Simulation summary

When ScWN3 in Pmc2_1, no. 26 is calculated with r2SCAN meta-GGA, the theoretical band gap is 1.64 eV. When FeNi2Te4 in C2/m (at 2.5 GPa) is calculated with DFT (PBEsol), the theoretical band gap is 0.00 eV. We ran HISS on Al2B3N4As in Imm2, no. 44 (cell parameters taken from Al2B3N4P) and found that its theoretical band gap is 1.53 eV. When W3Ru in Pm-3n, no. 223 is calculated with HSEsol+SOC, the theoretical band gap is 0.00 eV. We ran optB88-vdW on GaAlO3 in P2_1/m, no. 11 (cell parameters taken from ScAlO3) and found that its theoretical band gap is 2.32 eV. In experiments on GaAlO3 (alloy, R-3c), the band gap is 6.45 eV (film, XPS energy-loss onset). When ZrVBr6 in P-31m is calculated with optPBE-vdW, the theoretical band gap is 0.55 eV. When Mg2PtPd in P4/mmm, no. 123 is calculated with HSE12s, the theoretical band gap is 0.00 eV. When ScPt2Sn in P4/mmm is calculated with HSE06 hybrid DFT, the theoretical band gap is 0.00 eV. We ran r2SCAN+rVV10 on CsLiGeF6 in P312, no. 149 ((0001) biaxial strain, ε_∥ = +3%, ε_⊥ = 0) and found that its theoretical band gap is 7.00 eV. We ran PBE0@PBE on powellite (calcium molybdenum oxide) and found that its theoretical band gap is 5.94 eV. As measured, it has a band gap of 3.87 eV (powder, optical band gap). We ran r2SCAN meta-GGA on La2Rh4NiPdB2 in I4/mmm, no. 139 (ε_[001] = -1.5%, uniaxial) and found that its theoretical band gap is 0.00 eV. When V2NbSb in Ama2, no. 40 (cell parameters taken from Ti2NbSb) is calculated with TM, the theoretical band gap is 0.00 eV.